First-principles data

We ran DFT-PBEsol on Sr4Te3 (R-3m) (-2.4% uniaxial strain along [1-100]) and found that its volume is 39 Å³ per atom.

When CdS (phase not stated) at ambient pressure is measured, the electron mass is 0.21 m_e (averaged effective mass). When CdS (#160) (under an applied pressure of 6 GPa) is calculated with DFT-HSE06, the electron effective mass m* is 0.18 m_e.

When BaSr3O3 (Imm2) is calculated with DFT-PBEsol, the volume is 27 Å³ per atom.

We ran r2SCAN+D4+SOC on C$_{10}$H$_{6}$Te$_{2}$ (#2) (-3.6% (001) biaxial strain) and found that its hole conductivity effective mass (directional harmonic mean) is 1.597 m_e.

We ran DFT-HSE06 on NaCuNiSe2 (Cm) and found that its calculated energy gap is 0.0 eV.

We ran PBEsol+SOC on BiPu$_{4}$Sb$_{3}$ (#221) and found that its D(E) averaged from about 0.2 eV below to about 0.2 eV above E$_{F}$ is 3.704 states/eV per atom, its highest spin moment of any atom is 4.637 Bohr magnetons and its maximum absolute local orbital moment is 2.944 Bohr magnetons.

When CuSnPbSe$_{3}$ (#11) (using the BaSnCuSe$_{3}$ cell parameters) is calculated with DFT-r2SCAN, the mean nearest-neighbour distance is 2.729 Å and the mean Pb-site bond distance (CN = 10) is 3.502 Å.

We ran DFT-r2SCAN on GaNiV$_{6}$ (#200) (using the Mo$_{6}$NiGa cell parameters) and found that its spectral reflectance at 589 nm is 63.66 %, its index of refraction at 589 nm is 2.766, its optical extinction coefficient at a wavelength of 589 nm is 4.033, its index of refraction at 193 nm is 1.262 and its optical extinction coefficient at a wavelength of 193 nm is 2.151.

When ZrO2 (P42/nmc) (+2.25% shear strain between [001] and [110]) is calculated with PET-OMat-S (machine-learned potential), the E$_{strained}$ − E$_{unstrained}$ is 0.363 meV/atom and the shear stress τ is 0.430 GPa.

When In$_{3}$Nb$_{5}$ (#65) is calculated with DFT-PBEsol, the frequency of the lowest Γ-point optical mode (negative values denote imaginary frequencies) is 104.6 cm^-1.

When Al$_{2}$Ca$_{2}$Se$_{3}$Te$_{2}$ (#164) is calculated with PET-OMAD-S+D3(BJ) (machine-learned potential), the elastic stiffness constant C$_{44}$ is 15.74 GPa and the Poisson's ratio (Voigt–Reuss–Hill average) is 0.294.

When HfAc$_{2}$N$_{2}$S$_{2}$ (#139) (uniaxially strained by -1.5% along [001]) is calculated with DFT-HSE06, the volume is 20 Å³ per atom.

Measurements on SnZnCu2Se4 (I-42m) find a = 5.688, c = 11.338 Å (diffraction) and a density of 5.67 g/cm³ (stannite, 298 K). When stannite-type SnZnCu$_{2}$Se$_{4}$ is calculated with DFT-r2SCAN, the a is 5.690 Å, the lattice constant c is 11.42 Å, the crystal density is 5.631 g/cc, the mean nearest-neighbour distance is 2.439 Å, the minimum first-shell coordination distance d$_{min}$ of Se is 2.409 Å and the longest Se bond length in the first coordination shell is 2.586 Å.

Experimentally, CdSe (P63mc) has a bulk modulus of 53 GPa. We ran DFT (LDA) on CdSe (#194) (initial symmetry C2/m) and found that its incompressibility is 62 GPa.

We ran DFT-r2SCAN on BaHfAs2O8 (P-3m1) and found that its electron effective mass m* is 0.49 m_e.

When VScSb (#139) is calculated with DFT-PBEsol, the incompressibility is 112 GPa.

When ZrCo$_{2}$Si$_{2}$ (#139) (+1.5% (100) biaxial strain) is calculated with MACE-MPA-0 (machine-learned potential), the volume is 14 Å³ per atom.

When Al$_{3}$Cu$_{3}$Ru$_{4}$ (#8) (-0.8% (001) biaxial strain) is calculated with PET-OMat-S (machine-learned potential), the volume is 13 Å³ per atom.

When C$_{8}$H$_{12}$ (#15) (under an applied pressure of 4 GPa) is calculated with rVV10, the frequency of the lowest Γ-point optical mode (negative values denote imaginary frequencies) is 102.3 cm^-1.

When KCsH$_{2}$I$_{4}$ (#97) is calculated with PET-MAD-S 1.6 (machine-learned potential), the VRH shear modulus G is 4.65 GPa, the VRH Young's modulus is 12.01 GPa, the elastic stiffness constant C$_{11}$ is 16.94 GPa, the elastic stiffness constant C$_{12}$ is 11.37 GPa, the elastic stiffness constant C$_{13}$ is 5.97 GPa and the elastic stiffness constant C$_{33}$ is 11.16 GPa.

Measurements on unstrained GeO2 (P42/mnm) find a volume of 9.26 Å³/atom (diffraction). We ran DFT-r2SCAN on GeO$_{2}$ (#12) (uniaxially strained by -0.5% along [001]) and found that its volume is 21 Å³ per atom.

When Hg$_{6}$Mg$_{2}$S$_{5}$Se$_{3}$ (#156) (-2.4% (11$\bar{2}$0) biaxial strain) is calculated with BEEF-vdW, the volume is 27 Å³ per atom.

When Sn$_{2}$CrO$_{6}$ (#136) (uniaxially strained by -1.6% along [110]) is calculated with DFT (LDA), the net spin moment is 0.2 μ_B/atom.

When C$_{7}$H$_{7}$ClO$_{4}$ (#2) (under an applied pressure of 0.5 GPa) is calculated with HSE06+D3(BJ), the calculated direct band gap is 3.890 eV.

We ran DFT-r2SCAN on HfGeSe$_{4}$ (#88) and found that its crystal density is 6.897 g/cc, its mean nearest-neighbour distance is 2.479 Å, its a is 6.262 Å, its lattice constant c is 13.93 Å and its average distance from the Se site to the atoms in its nearest-neighbour shell is 2.435 Å.

When AgCuPd$_{8}$ (#83) is calculated with DFT-PBEsol, the D(E) averaged from about 0.2 eV below to about 0.2 eV above E$_{F}$ is 1.657 states/eV per atom.

We ran MS2 on RhCo$_{2}$Nb$_{3}$ (#8) (under an applied pressure of 12 GPa) and found that its D(E) averaged from about 0.4 eV below to about 0.4 eV above E$_{F}$ is 0.981 states/eV per atom.

When ZnCu$_{6}$O$_{8}$ (#225) (ε = -1.5% along [111], all other strain components zero) is calculated with DFT-PBEsol, the D(E) averaged from about 0.4 eV below to about 0.4 eV above E$_{F}$ is 0.467 states/eV per atom, the E$_{strained}$ − E$_{unstrained}$ is 1.890 meV/atom and the σ$_{uniaxial}$ (tensile > 0) is -2.965 GPa.

We ran DFT (LDA) on Ag3CuSe2 (R32) (-1.5% biaxial strain in the (11-20) plane) and found that its D(E) averaged from about 0.2 eV below to about 0.2 eV above E$_{F}$ is 0.049 states/eV per atom, its E$_{strained}$ − E$_{unstrained}$ is 3.078 meV/atom and its mean biaxial stress (tension positive) is -1.724 GPa.

When SnAlAgSe$_{4}$ (#82) is calculated with PET-OMAD-S (machine-learned potential), the formation energy per atom is -0.5 eV atom⁻¹.

When Sn$_{2}$NbTa$_{3}$O$_{12}$ (#1) is calculated with DFT-HSE06, the calculated direct band gap is 2.931 eV.

When BiIn$_{4}$ (#164) is calculated with DFT-PBEsol, the volume is 27 Å³ per atom.